Computed values

Calculations on hexagonal YRu3B2 [P6/mmm] with DFT-PBEsol yield a formation energy of -0.47 eV/atom.
With r2SCAN+rVV10, we obtain for rhombohedral neodymium oxyfluoride a formation energy of -4.16 eV/atom. When it is measured, the formation enthalpy is -1202 kJ/mol, or -4.152 eV/atom (powder, 298 K, oxide melt drop solution calorimetry).
Calculations on defect chalcopyrite CdAl2S4 [I-4] with DFT-HSE06 yield a formation energy of -1.12 eV/atom.
With vdW-DF3-opt2, we obtain for Hg2PO3F [Cm] a formation energy of -1.53 eV/atom.
With DFT-r2SCAN, we obtain for hexagonal SrLuPd [P-62m] a formation energy of -0.44 eV/atom.
Calculations on tetragonal Rh2H3 [P-4m2] with DFT-PBEsol yield a formation energy of -0.02 eV/atom.
Calculations on SrIr2Si2 [I4/mmm] with DFT-PBE yield a formation energy of -0.86 eV/atom.
Calculations on orthorhombic Hg7Ga2H2Te9 [Amm2] with r2SCAN+D4 yield a formation energy of -0.16 eV/atom.
Calculations on monoclinic Lu3Ni4Ir2B3 [C2] with DFT-PBE yield a formation energy of -0.62 eV/atom.
Calculations on hexagonal CaIn2P2 [P63/mmc] with DFT-r2SCAN yield a formation energy of -0.78 eV/atom.
Calculations on KIn(SeO4)2 [R-3] with DFT-r2SCAN yield a formation energy of -1.21 eV/atom.
Calculations on rhombohedral Rb3SnSbH2 [R3m] with r2SCAN+rVV10 yield a formation energy of -0.33 eV/atom.
With DFT-r2SCAN, we obtain for RbCdF3 [P63mc] a formation energy of -2.59 eV/atom.
With r2SCAN+rVV10, we obtain for triclinic Na3(CN2)(N3) [P-1] a formation energy of -0.36 eV/atom.
With r2SCAN+U, we obtain for Ca2CoTaO6 [R-3] a formation energy of -2.85 eV/atom.
Calculations on monoclinic Ba3Ti2GeO9 [C2] with DFT-r2SCAN yield a formation energy of -3.06 eV/atom.